compound & symmetry & case & functional & remark & result & experiment \\
\hline
ordered Hf$_{0.5}$Zr$_{0.5}$RuAs & P$\bar{4}$m2, No. 115 & - & DFT-HSE06 & - & computed VBM–CBM gap 0.00 eV & - \\
epsilon-indium monoselenide & - & uniaxial [11$\bar{2}$0] strain of +1.5% & r²SCAN+rVV10 & - & V/N 29.6 Å3/atom & - \\
ordered Mg$_{0.2}$Cd$_{0.8}$Te & R3m, No. 160 & +2.25% [1$\bar{1}$00] uniaxial strain, lateral dimensions fixed & r²SCAN+rVV10 & - & strain energy E$_s$ 3.414 meV/atom; uniaxial stress (tension positive) 1.398 GPa & - \\
chalcopyrite magnesium silicon arsenide & - & strained +3.6% in shear between [001] and [100] & DFT-r2SCAN & without LO-TO splitting & highest phonon wavenumber at q = 0 (without LO–TO splitting) 394 cm⁻¹ & - \\
ordered Hf$_{0.5}$Ti$_{0.5}$Al & P4/mmm, No. 123 & - & DFT (LDA) & - & mean density of states in a window of roughly ±0.2 eV centred on E$_F$ 0.822 states/eV per atom; average v$_F$ 4.054 10⁵ m/s & - \\
Mo$_2$RhAl & P4/mmm, No. 123 & - & PBEsol+DMFT & - & largest local d moment surviving at long times in the paramagnet 0.092 μB; maximum instantaneous local moment of a d shell 1.763 μB; effective mass enhancement 1.126 & - \\
MgPb$_3$S$_2$Se$_2$ & R$\bar{3}$m, No. 166 & - & PET-OMAD-S (machine-learned potential) & without LO-TO splitting & highest phonon wavenumber at q = 0 (without LO–TO splitting) 254 cm⁻¹ & - \\
Pd$_3$PtAg$_2$Ga$_2$ & I4mm, No. 107 & - & DFT-r2SCAN & - & V/N 15.2 Å3/atom & - \\
ordered NaSe$_{0.75}$S$_{0.25}$ & P3m1, No. 156 & - & DFT-HSE06 & - & V/N 24.8 Å3/atom & - \\
Nb$_4$N$_5$ & I4/m, No. 87 & -1.6% biaxial strain parallel to (001) & DFT-PBEsol & - & mean density of states in a window of roughly ±0.2 eV centred on E$_F$ 0.202 states/eV per atom; strain energy E$_s$ 12.02 meV/atom; avg. in-plane stress (+ = tension) -11.39 GPa & - \\
CsInCl$_3$ & Fm$\bar{3}$m, No. 225 & - & DFT-PBEsol & - & lowest optical phonon frequency at Γ (imaginary shown as negative) -28.93 cm⁻¹ & - \\
Lu$_3$TlC & Pm$\bar{3}$m, No. 221 & same cell size and shape as La$_3$TlC & LAK & - & mean density of states in a window of roughly ±0.2 eV centred on E$_F$ 0.143 states/eV per atom & - \\
Li$_2$TlCl$_3$ & Immm, No. 71 & - & PET-MAD-S 1.6 (machine-learned potential) & - & bulk modulus 28 GPa & - \\
Ag$_4$SnSb & P4/mmm, No. 123 & - & DFT-r2SCAN & - & V/N 20.4 Å3/atom & - \\
RuNi$_4$Al$_5$ & P4/mmm, No. 123 & - & DFT-PBEsol & - & V/N 12.1 Å3/atom & - \\
LiVSe$_3$ & Cm, No. 8 & - & PET-MAD-S 1.6 (machine-learned potential) & - & lowest optical phonon frequency at Γ (imaginary shown as negative) 67.39 cm⁻¹ & - \\
ordered MoSe$_{1.5}$Te$_{0.5}$ & P$\bar{6}$m2, No. 187 & - & PET-OMAD-S+D3(BJ) (machine-learned potential) & - & lowest optical phonon frequency at Γ (imaginary shown as negative) 22.92 cm⁻¹ & - \\
Ga$_2$AlAsSb$_2$ & Imm2, No. 44 & - & DFT-r2SCAN & doubtful & CBM effective mass 0.21 m_0 & - \\
WPd$_2$ & Immm, No. 71 & - & TM & - & V/N 14.8 Å3/atom & - \\
NaLiSe & P42/mmc & - & DFT-PBEsol & - & elastic-constant Debye temperature T$_D$ 264.6 K & - \\
Cu$_3$In & I4/mmm, No. 139 & - & r²SCAN+rVV10 & - & V/N 13.6 Å3/atom & - \\
silver indium diselenide (AgInSe$_2$) & R$\bar{3}$m, No. 166 & uniaxial [1$\bar{1}$00] strain of +1.5% & PET-OMAD-S (machine-learned potential) & without LO-TO splitting & highest phonon wavenumber at q = 0 (without LO–TO splitting) 156 cm⁻¹ & unstrained AgInSe2 (I-42d): highest zone-centre phonon = 219 cm⁻¹ (single crystal, polarised far-infrared reflectivity at room temperature) \\
InAlO3 & P21/m & - & mTASK & doubtful & harmonic average of the effective mass of holes over crystal directions 1.545 m_0 & - \\
ordered K$_{0.5}$Na$_{0.5}$RbSe & P4mm, No. 99 & - & SevenNet-l3i5 (machine-learned potential) & - & enthalpy of formation -0.93 eV/atom & - \\
Ca$_2$Cd$_3$Se$_4$Te & Cm, No. 8 & - & SevenNet-l3i5 (machine-learned potential) & doubtful: the cell and its end members may not have kept one structure & energy of mixing ΔE$_{mix}$ (reference states: Ca$_5$Se$_4$Te and Cd$_5$Se$_4$Te, both in space group I4/m) 3.735 meV/atom & - \\
W$_2$SnMoS$_8$ & P3m1, No. 156 & - & rev-vdW-DF2 & - & computed VBM–CBM gap 0.00 eV & - \\
Nb & Fddd & at 9 GPa & PBEsol+DMFT & - & largest local d moment surviving at long times in the paramagnet 0.095 μB; maximum instantaneous local moment of a d shell 1.728 μB; effective mass enhancement 1.105 & - \\
GaAl4P5 & I-4 & +1% biaxial strain in the (110) plane, other dimensions held & GFN1-xTB (tight binding) & - & strain energy E$_s$ 2.037 meV/atom; avg. in-plane stress (+ = tension) 1.507 GPa & - \\
Sc$_3$SnTe$_2$ & Immm, No. 71 & - & N12 & - & mean density of states in a window of roughly ±0.2 eV centred on E$_F$ 0.423 states/eV per atom & - \\
W2S & P4/nmm & - & HSE06+D3(BJ) & - & mean density of states in a window of roughly ±0.2 eV centred on E$_F$ 0.506 states/eV per atom & - \\
IrNi$_2$GaB & P4/mmm, No. 123 & - & HSEsol & without LO-TO splitting & highest phonon wavenumber at q = 0 (without LO–TO splitting) 736 cm⁻¹ & - \\
Hf$_2$In & P6$_3$/mmc, No. 194 & - & DFT-PBEsol & - & V/N 21.0 Å3/atom & - \\